DFT results

Task: estimate the DFT (PBEsol) result for a neutral Ni vacancy in Ba2NiAuAs2 in P-6m2 (24-atom cell, from the pure elements).
Answer: energy of formation -0.13 eV

Q: What does r²SCAN-L give for SnCuSb in P3m1?
A: The mean density of states in a window of roughly ±0.4 eV centred on EF is 0.422 states/eV per atom.

Q: What does vdW-DF-C09 give for P substituting for S in LuSBr in Pmmn (1 in 8)?
A: The net spin magnetization integrated over the cell is 1 μB and the maximum local spin moment is 0.561 μB.

Q: What does TASK give for MgRa₂Sb₂ in Ibam?
A: The calculated width of the largest electronic gap close to EF is 1.884 eV and the calculated gap between the highest occupied and lowest unoccupied levels is 1.884 eV.

Task: estimate the SevenNet-0 (machine-learned potential) result for Nb incorporated on the Ti sublattice (Nb_Ti) in Al₁₆Rh₇Ti₆ in Fm3̄m (1 in 6).
Answer: energy of substitution 0.38 eV

Task: estimate the OFR2 result for Cu₅Pt₃Ni₃W in Cm (remark: doubtful: it includes the strain energy of another functional's geometry).
Answer: E_f -0.09 eV atom⁻¹

Q: What does hybrid DFT (HSE06) give for ZnCaO₂ in Pnma?
A: The average volume per atom is 12.0 Å³ per atom.

Task: estimate the DFT (r2SCAN) result for Co incorporated on the Pt sublattice (Co_Pt) in Al₅Pt in I4/mcm (1 in 4).
Answer: lattice parameter a 6.333 angstrom, c 9.807 angstrom, average nearest-neighbor distance at the 10-coordinate dopant site 2.520 angstrom and lattice volume change on a per-atom basis -2.145 %

Task: estimate the r²SCAN+D3(BJ) result for TaZr₂HfSe₈ in C2/m.
Answer: lattice parameter a 25.57 angstrom, b lattice parameter 3.691 angstrom and c 6.409 angstrom

Q: What does HISS give for a (100)-oriented CuAsSe₂ surface in Pna2₁ (3.8 Å film)?
A: The ionization potential is 6.01 eV.

Q: What does DFT (PBEsol) give for Sn incorporated on the Pd sublattice (Sn_Pd) in padmaite (BiPdSe) (1 in 8)?
A: The energy of substitution is 1.03 eV.

Task: estimate the DFT (PBEsol) result for a (110)-oriented Ga₂GeTe surface in I4̄2d (12.6 Å film).
Answer: γ_surf 0.59 J/m^2

Task: estimate the DFT (r2SCAN) result for Mn2ReCdGe2 in Cccm.
Answer: E_f 0.09 eV atom⁻¹

Experimentally, Sn4Pt (Ccce) has a volume of 23.39 Å³/atom (diffraction).
Q: What does N12 give for Sn₄Pt in Ccce?
A: The average volume per atom is 23.4 Å³ per atom.

Q: What does r²SCAN+D3(BJ) give for a neutral S-site vacancy (V_S) in ordered GaSe₀.₅S₀.₅ in R3̄m (32-atom cell)?
A: The average outward displacement of the defect's nearest neighbors is -0.138 angstrom and the maximum host-atom displacement is 0.138 angstrom.

Q: What does hybrid DFT (HSE06) give for a neutral interstitial Li atom (Liᵢ) in SnTl₂O₃ in Pnma (48-atom cell, from the pure elements) (remark: doubtful: it includes the strain energy of another functional's geometry)?
A: The energy of formation is -0.54 eV.